Simulation summary

Hf3CoRu2B3 [Amm2, no. 38], +1% (100) biaxial strain by DFT-PBEsol (remark: doubtful: the average over energy may be far from the value at the Fermi level itself, and can even change the other way) → density of states within about 0.2 eV of the Fermi level 0.236 states/eV per atom
palladium [Fm-3m, no. 225] by DFT-PBE → volume 15.3 Å³ per atom [experiment: volume = 14.71 Å³/atom (diffraction)]
W4S3Se5 [P3m1, no. 156], P3m1 ordered phase, 25% dissimilar pairs by DFT-PBE (remark: doubtful: it includes the strain energy of another functional's geometry) → energy relative to the P3m1 order with 30% unlike pairs 3.745 meV/atom
FePd3 [P4/mmm, no. 123] by EAM (force field) (remark: not the ground state) → elastic constant C44 79.94 GPa, Poisson's ratio (Hill average) 0.368, longitudinal speed of sound in a polycrystal 4.823 km/s, transverse speed of sound in a polycrystal 2.205 km/s, elastic Debye temperature 307.0 K
Li2MnCoP2 [P-4m2, no. 115] by DFT-PBEsol → lowest optical phonon at the zone centre (negative if imaginary) 232.6 cm⁻¹
MgAg6Cl8 [Fm-3m, no. 225] by DFT-PBEsol → volume 21.3 Å³ per atom
W2MoO9 [Cmmm, no. 65], -1.5% uniaxial strain parallel to [001] by DFT-PBE (remark: doubtful) → hole mass (harmonic mean over directions) 1.756 m_e
Ni2InSn [Fm-3m] by MACE-MPA-0 (machine-learned potential) → lowest optical phonon at the zone centre (negative if imaginary) 54.84 cm⁻¹
RbAgO [I4/mmm, no. 139], -1.5% (100) biaxial strain by DFT-PBEsol → energy relative to the unstrained cell 1.950 meV/atom, mean in-plane stress, positive in tension -0.822 GPa
CoPd3Ni2 [C2/m, no. 12], -1.5% uniaxial strain parallel to [001] by DFT (LDA) → volume 12.3 Å³ per atom
In6Se7 [P21/m] by DFT (LDA) → volume 24.7 Å³ per atom [experiment: In6Se7 (P21): volume = 25.55 Å³/atom (diffraction)]
Mg2Zn3Se5 [R3m, no. 160] by DFT-PBEsol → formation energy -0.87 eV per atom